At the PBE level, CdBeSeTe [#156] shows a computed smallest direct gap of 1.208 eV.
At the r²SCAN+D3(BJ) level, ilmenite-type magnesium metastannate(112̄0) [#148] (film thickness 7.9 Å) shows a computed smallest direct gap of 1.925 eV.
According to PBE0@PBE, sodium metatantalate(112̄0) [#161] (film thickness 5.5 Å) has a computed smallest direct gap of 6.421 eV. In experiments on bulk NaTaO3 (Pnma), the optical gap is 4.0 eV (at room temperature, from the onset of optical absorption).
At the HSE06@PBE level, A-type yttrium sesquioxide(112̄0) [#164] (film thickness 11.0 Å) shows a computed smallest direct gap of 4.303 eV. Experimentally, bulk Y2O3 (cubic, Ia-3) has a band gap of 5.6 eV.
At the PBE level, thortveitite-type magnesium diarsenate(110) (film thickness 10.4 Å) shows a computed smallest direct gap of 3.332 eV.
At the r2SCAN level, InAl₂AsBi₂(010) [#8] (film thickness 6.7 Å) shows a computed smallest direct gap of 0.706 eV.
At the LDA level, GaBAs₂(112̄0) [#160] (film thickness 7.4 Å) shows a computed smallest direct gap of 1.022 eV.
At the PBEsol level, the (010) surface of Ga3PSb2 [Imm2] (19.0 Å film) shows a computed smallest direct gap of 0.211 eV.
At the HSE03 level, TiSiC₂(112̄0) [#156] (film thickness 9.7 Å) shows a computed smallest direct gap of 1.510 eV.
According to HSE06+D3(BJ)-ATM, tetragonal LaOCl [P4/nmm] has a computed smallest direct gap of 5.702 eV.
According to r²SCAN+rVV10, a sheet of TiS2 [P-3m1] (3 layers) has a computed smallest direct gap of 0.606 eV.
At the revPBE level, hafnium titanate(010) [#18] (film thickness 5.1 Å) shows a computed smallest direct gap of 3.058 eV.